Computed values

With r2SCAN+rVV10, we obtain for K2Cu3Se3 [P63/mcm] a volume per atom of 26.2 Å^3/atom. With DFT (r2SCAN), we obtain for TiTa2W [F-43m] a volume per atom of 17.0 Å^3/atom. With rev-vdW-DF2, we obtain for 2H-MoSe2 [P63/mmc] a volume per atom of 20.8 Å^3/atom. With r2SCAN+rVV10, we obtain for hexagonal Ba3NTe [P6_3/mmc, no. 194] a volume per atom of 31.5 Å^3/atom. With r2SCAN+rVV10, we obtain for CH [C2/c] (no spin) a volume per atom of 9.1 Å^3/atom. Experiment gives CH (C2/c) a volume of 9.01 Å³/atom (296 K, diffraction). With DFT (r2SCAN), we obtain for Sc4Ge2O4Te [C2/c] a volume per atom of 16.1 Å^3/atom. With r2SCAN+U, we obtain for rhombohedral RhFe3O6 [R3, no. 146] a volume per atom of 10.3 Å^3/atom. With DFT (r2SCAN), we obtain for TiSnO4 [Pbca] a volume per atom of 11.3 Å^3/atom. Calculations on CsAl2TaO6 [I41/a] with hybrid DFT (HSE06) yield a volume per atom of 19.1 Å^3/atom. Calculations on orthorhombic MoTa4In4Se10 [Amm2, no. 38] with rev-vdW-DF2 yield a volume per atom of 22.9 Å^3/atom. Calculations on orthorhombic LaOI [Imm2, no. 44] with r2SCAN+rVV10 yield a volume per atom of 27.6 Å^3/atom. When LaOI (P4/nmm) is measured, the volume is 26.12 Å³/atom (diffraction). Calculations on monoclinic ZnHg2Cs2SiSe6 [C2/c, no. 15] with DFT (r2SCAN) yield a volume per atom of 31.5 Å^3/atom.